DFT results

Calculations on PbClI (C2/m) with rev-vdW-DF2 yield a harmonic average of the effective mass of holes over crystal directions of 1.238 m_0.
With r²SCAN+D3(BJ), we obtain for W3MoS7Te (P3m1) a heat of formation of -0.9 eV per atom.
With rVV10, we obtain for Pd3Sb2S8 (P-3m1) an average electron effective mass of 0.34 m_0.
With rMS-RPBEl, we obtain for the Zr-Ru-Au compound Zr4RuAu (P4/mmm) a mean atomic volume of 20 Å^3/atom.
Calculations on scandium gallium nitride (ScGaN2) (Cm) (on the lattice of ScAlN2) with DFT (LDA) (remark: doubtful) yield an average electron effective mass of 0.25 m_0.
With r²SCAN+rVV10, we obtain for the Ba-Sr-Ag-Bi compound BaSrAgBi (F-43m) a median optical transition energy E_med of 0.940 eV.
Calculations on calcium cadmium oxide (CaCdO2) (P4/mmm) with DFT-PBEsol yield a bulk modulus of 128 GPa.
Calculations on Ta2W2Co (I4/mmm) (on the lattice of Ta2W2Ru) with DFT (LDA) yield a magnetization M of 0.0 μB/atom.
Calculations on hafnium zirconium niobium nitride (Hf2Zr2NbN5) (R-3m) with DFT-HSE06 yield a heat of formation of -1.7 eV per atom.
Calculations on the Ru-Pt-Ni compound Ru3Pt2Ni (P3m1) with PBEsol+SOC yield an electronic DOS in a window of about ±0.2 eV centered on the Fermi energy of 1.242 states/eV per atom.
Calculations on RuAsTe (P21) with PET-OMat-S (machine-learned potential) yield a bulk modulus of 120 GPa.
Calculations on Ti3Fe4Ga (P4/mmm) with DFT-PBEsol yield a lowest q = 0 optical phonon frequency ν_opt (minus sign if imaginary) of 95.05 cm⁻¹, a R(589 nm) of 60.97 % and a refractive index at a wavelength of 193 nm of 1.036.
Calculations on manganese chromium selenide (Mn2CrSe6) (C2/m) with DFT-HSE06 yield a largest atomic spin magnetic moment of 3.646 Bohr magnetons.
With BEEF-vdW, we obtain for the Ta-Mn-Ni compound TaMnNi2 (I4/mmm) (on the lattice of TaMnPt2) a magnetization M of 0.7 μB/atom.
With CHGNet 0.3.0 (machine-learned potential), we obtain for iron cobalt silicide (FeCoSi) (Pnma) (at 2.5 GPa) a mean atomic volume of 11 Å^3/atom.
Calculations on lead metatantalate (P-31m) with DFT-r2SCAN yield an average electron effective mass of 0.95 m_0.
Calculations on Na3NO3Se (R3c) with DFT-PBEsol yield a static k value of 6.
With DFT-r2SCAN, we obtain for scandium indium chromium oxide (ScInCr2O8) (P-3m1) a mean atomic volume of 16 Å^3/atom.
Calculations on zinc iridium bromide (ZnIrBr6) (R-3) with SG4 yield an electronic DOS in a window of about ±0.4 eV centered on the Fermi energy of 0.568 states/eV per atom.
Calculations on Mg2SnSe4 (Fd-3m) (+1.6% biaxial strain in the (001) plane) with MS0 yield a strain energy per atom of 2.731 meV per atom and an average in-plane normal stress (+ tensile, − compressive) of 1.110 GPa.
Calculations on the Mg-Ru-Cu-Zn compound MgRuCuZn (Pmmm) (+3.6% biaxial strain in the (001) plane) with WC yield an electronic DOS in a window of about ±0.2 eV centered on the Fermi energy of 0.507 states/eV per atom, an average Fermi velocity of 3.810 10⁵ m/s, a strain energy per atom of 24.51 meV per atom and an average in-plane normal stress (+ tensile, − compressive) of 7.243 GPa.
With GFN1-xTB (tight binding), we obtain for GeSi10C5 (P3m1) (at 4 GPa) a mean atomic volume of 13 Å^3/atom.
With DFT-HSE06, we obtain for HgCd7Se7Te (P3m1) a computed smallest valence-to-conduction band gap at the same k-point of 0.636 eV.
Calculations on barium bismuth tantalum oxide (Ba2BiTaO6) (R-3) (at 3 GPa) with HSE06@PBE yield a computed smallest valence-to-conduction band gap at the same k-point of 3.618 eV. Experiment gives Ba2BiTaO6 (R-3) a band gap of 3.2 eV (film, 40 nm, optical absorption).
With GLLB-SC, we obtain for gold tantalum bromide (AuTaBr6) (R-3) (at 4 GPa) an average electron effective mass of 0.79 m_0.
Calculations on niobium vanadium oxide (NbVO5) (P4/nmm) (+2% uniaxial strain along [001]) with DD-PBE0 yield a computed smallest valence-to-conduction band gap at the same k-point of 3.252 eV.
Calculations on Mn4Bi3 (C2/m) with PET-OMat-S (machine-learned potential) yield a lowest q = 0 optical phonon frequency ν_opt (minus sign if imaginary) of 38.80 cm⁻¹.
Calculations on Co2PdSi2 (P4/mbm) (+2.4% biaxial strain in the (100) plane) with TASK yield a computed E_gap of 0.0 eV.
With DFT-r2SCAN, we obtain for ScAuAg (P4/mmm) a mean atomic volume of 18 Å^3/atom.
Calculations on tetragonal BTO (P4mm) with DFT (LDA) yield a mean atomic volume of 12 Å^3/atom. In experiments on it, the volume is 12.85 Å³/atom (diffraction).
Calculations on iron iridium manganese silicide (Fe4IrMnSi2) (P-4m2) with DFT-r2SCAN (remark: doubtful) yield a heat of formation of -0.3 eV per atom.
Calculations on paraelectric lithium tantalate (+4.5% shear strain between [0001] and [1-100]) with PET-OMAD-S (machine-learned potential) yield a strain energy per atom of 7.365 meV per atom and a shearing stress of 4.877 GPa.